revPBE+D3(BJ) gives ordered CdSe₀.₂₅S₀.₇₅ (P4̄3m) a hole mass (harmonic mean over directions) of 0.283 m_e.

r2SCAN meta-GGA predicts that MnGaCsO₄ (Imm2) has a net moment of 0.43 μB per atom.

rSCAN predicts that ordered Sn₀.₅Ge₀.₅S (Cm) (remark: doubtful: it relaxed to a cell whose proportions differ from the given one's by over 8%) has an energy of formation of -0.29 eV per atom.

SevenNet-0 (machine-learned potential) predicts that PtPdS₂ (P3̄m1) has a volume of 16.7 Å³ per atom.

DFT (PBE) gives InGaZnO4 (R3m) (-1.5% uniaxial strain along [1-100]) an energy relative to the unstrained cell of 1.342 meV/atom and a uniaxial stress, positive in tension of -2.223 GPa.

DFT (PBE) gives CdZnSn (P-6m2) (at 8 GPa) a lattice constant a of 4.843 Å, a lattice constant c of 8.853 Å, a density of 8.215 g/cm³, a mean distance to the nearest neighbour of 2.805 Å and a mean distance from the Sn site to its first shell of neighbours of 2.994 Å.

DFT (PBEsol) predicts that ordered W₀.₅Mo₀.₅ (R3̄m) has a density of states within about 0.2 eV of the Fermi level of 0.802 states/eV per atom.

DFT (PBEsol) gives W₃Ta (Pm3̄n) ((110) biaxial strain, ε = +2%) a volume of 16.8 Å³ per atom.

PET-OMat-S+D3(BJ) (machine-learned potential) predicts that Zr₃Si₃N₈ (Imm2) has a shear modulus (Hill average) of 58.39 GPa, a Young's modulus (Hill average) of 155.8 GPa, a Poisson's ratio (Hill average) of 0.334, a longitudinal speed of sound in a polycrystal of 6.959 km/s, a transverse speed of sound in a polycrystal of 3.476 km/s and an elastic Debye temperature of 513.9 K.

DFT (PBEsol) gives ordered CuGa₀.₅Al₀.₅O₂ (P2/m) a theoretical smallest direct gap of 1.467 eV.

r2SCAN meta-GGA predicts that ordered InGa₀.₅Al₀.₅S₃ (P6̄m2) has a volume of 20.9 Å³ per atom.

DFT-LDA predicts that KGeI₃ (R3m) has a theoretical smallest direct gap of 0.244 eV.

PET-MAD-S 1.6 (machine-learned potential) gives HfSnPb₂O₆ (R3m) (uniaxial [112̄0] strain of -1.5%) a volume of 14.0 Å³ per atom.

DFT (PBEsol) predicts that Sn₂CGe (R3m) has a density of states within about 0.2 eV of the Fermi level of 0.193 states/eV per atom and a mean Fermi velocity of 4.477 10⁵ m/s.

DFT-LDA predicts that TaScMg₂ (Pmm2) ((001) biaxial strain, ε = +0.8%) has a volume of 19.5 Å³ per atom.

DFT (PBE) gives MgCaH₄ (P2₁/m) ((010) biaxial strain, ε = -1.5%) a longest distance from Mg to its first shell of neighbours of 2.147 Å and a strain normal to the (010) plane of 0.908 %.

PET-OMat-S (machine-learned potential) predicts that ordered Ge₀.₇₅Si₀.₂₅ (R3m) ((0001) biaxial strain, ε = -0.75%) has a volume of 22.6 Å³ per atom.

GFN1-xTB (tight binding) gives AlGa₂As₃ (Cm) a lowest optical phonon at the zone centre (negative if imaginary) of 44.65 cm⁻¹.

DFT (PBEsol) predicts that Pt3PdSi2 (Amm2) (-2% biaxial strain in the (010) plane) has a density of states within about 0.4 eV of the Fermi level of 0.181 states/eV per atom, an energy relative to the unstrained cell of 7.390 meV/atom and a mean in-plane stress, positive in tension of -4.340 GPa.

r2SCAN meta-GGA predicts that PtCoMn (I4mm) (cell parameters taken from MnCoNi) has a net moment of 0.00 μB per atom.

r2SCAN meta-GGA gives ordered BaTi₀.₅Zr₀.₅O₃ (P4/mmm) a bulk modulus of 169 GPa.

DFT (PBEsol) predicts that NiCu5Al2 (R-3m) (on the lattice of AgCu5Al2) has a mean distance to the nearest neighbour of 2.534 Å and a mean distance from the Ni site to its 14 nearest neighbours of 2.713 Å.

r²SCANh predicts that anatase TiO₂ (I4₁/amd) has a theoretical smallest direct gap of 3.687 eV. Experimentally, it has a smallest direct gap of 3.5 eV (anatase).

MACE-MPA-0 (machine-learned potential) gives monoclinic Ga₂O₃ ((001) biaxial strain, ε = +2%) a volume of 11.3 Å³ per atom. When unstrained Ga2O3 (C2/m) is measured, the volume is 10.44 Å³/atom (273 K, diffraction).

GW (G₀W₀@PBE) gives Ca3P2 (P-3m1) (+1% uniaxial strain along [11-20]) a theoretical smallest direct gap of 2.338 eV.

DFT (PBEsol) predicts that AlGa₂Sb₃ (Imm2) has a density of 5.102 g/cm³, a mean distance to the nearest neighbour of 2.650 Å, a lattice constant a of 4.343 Å, a lattice constant b of 13.01 Å, a lattice constant c of 6.124 Å and a mean distance from the Sb site to its 4 nearest neighbours of 2.656 Å.

MACE-MPA-0 (machine-learned potential) gives Zr₅C₂O₃ (R3̄m) an energy of formation of -1.87 eV per atom.

rev-vdW-DF2 predicts that MgPbO2 (P4mm) (remark: doubtful) has a hole mass (harmonic mean over directions) of 1.216 m_e.

r²SCAN+D3(BJ) gives TiF₂Cl₂ (Cmmm) (+1% biaxial (010) strain at constant perpendicular cell length) a theoretical band gap of 1.58 eV.

PET-MAD-S 1.6+D3(BJ) (machine-learned potential) predicts that Ga5Al2P2As5 (R3m) has a bulk modulus of 71 GPa.

DFT (PBE) gives La2Co2AlAs (P4mm) a volume of 21.1 Å³ per atom.

DFT (PBE) gives Ti4Si3Ge (P2/m) (-1% biaxial strain in the (001) plane) a density of states within about 0.2 eV of the Fermi level of 0.548 states/eV per atom, an energy relative to the unstrained cell of 2.006 meV/atom and a mean in-plane stress, positive in tension of -1.730 GPa.